Computed values

(010) NiPt5 surface (Cmmm, No. 65) by r²SCAN → surface energy 1.91 J/m2
chalcopyrite cadmium tin phosphide (I-42d, No. 122) by r²SCAN → electronic permittivity by r2SCAN 10.70 [measured: electronic permittivity = 10 (chalcopyrite)]
Sn15MoTe16 (Im-3m) by r2SCAN+rVV10 → volume 31.2 Å³/atom
In11W12BO48 (Cmm2) by r2SCAN+U → density 8.14 g/cm³
Ca3La2Ag3BiF18 (P3, No. 143) by PBE0 → formation energy -3.27 eV/atom
BaZrTe3 (Pnma, No. 62) by r2SCAN+rVV10, from the elastic constants → longitudinal sound speed of a polycrystal 3.32 km/s, shear sound speed of a polycrystal 1.88 km/s, Debye temperature from the elastic constants 191 K
massicot (lead(II) oxide), substitutional lithium impurity at the lead site by the study of a defect in HSE06 (with r2SCAN+rVV10's lattice and size correction) → defect's donor level by HSE06, below the conduction-band bottom 2.42 eV, defect's acceptor level by HSE06, above the valence-band top 0.57 eV, defect's deepest level by HSE06, from the nearer band edge 0.57 eV
LiAc2Ge3 (Fmmm, No. 69) by r2SCAN+rVV10 → density 7.53 g/cm³, energy above competing phases -7 meV/atom, cohesive energy 4.37 eV/atom, states at Fermi level 0.30 per eV per atom
NbCoGe (Pnma) by GGA-PBEsol → volume 13.7 Å³/atom
(110) WMoSi4 surface (P4/mmm, No. 123) by PET-MAD → adsorption energy of whole H2O by a learned potential, which relaxed the structures -1.03 eV
Sc2Ru3Si4 (C2/c, No. 15) by r²SCAN → volume 14.7 Å³/atom [measured: volume = 14.74 Å³/atom (293 K, diffraction)]
CaNiGe (P4/nmm, No. 129) by r²SCAN → shear modulus 38 GPa, Young's modulus 96 GPa
(10-10) PtSi64 surface (R-3m, No. 166) by r²SCAN (remark: may be polar) → surface energy 1.51 J/m2
strontium yttrium oxide (Pnma, No. 62), substitutional rubidium impurity at the strontium site by r2SCAN, against HSE06's band edges → defect's acceptor level, above the valence-band top 0.72 eV, defect's deepest level, from the nearer band edge 0.72 eV
Co3Pb5Si (C2/m, No. 12) by r²SCAN → mean energy of a set of vacancies 0.72 eV
(100) PdAsTe surface (P213, No. 198) by r²SCAN → adsorption energy of whole H2O in r2SCAN -0.22 eV
cinnabar-type mercury selenide, neutral vacant mercury site, Hg-rich limit by r2SCAN+rVV10 → formation energy 2.28 eV
La2MgCo2 (Cmmm), (061) surface by r²SCAN → surface energy 0.89 J/m2
Ti3S (Cmcm) by r²SCAN → volume 15.0 Å³/atom
Zr3Ru4In (R-3m, No. 166) by r²SCAN → volume 17.0 Å³/atom
Ti2NbO6 (P-31m), double counting: following, kelvin: 600 by r2SCAN+DMFT at 600 K, paramagnetic → paramagnet's gap by DMFT 0.0 eV, largest instantaneous local moment along one axis by DMFT 1.36 μB
Sr2BiV3O11 (P-1, No. 2) by r2SCAN+U → density 4.82 g/cm³, energy above competing phases -2 meV/atom
(010) ScMgCo4B4 surface (Cmmm, No. 65), spin polarization neglected by r²SCAN → work function 3.18 eV
Ca3Mo2O7 (Cmc21, No. 36) by r²SCAN → lead of the best altermagnetic order over the best other 0.0 meV per magnetic atom, mean altermagnetic splitting 0.018 eV, largest altermagnetic splitting 0.07 eV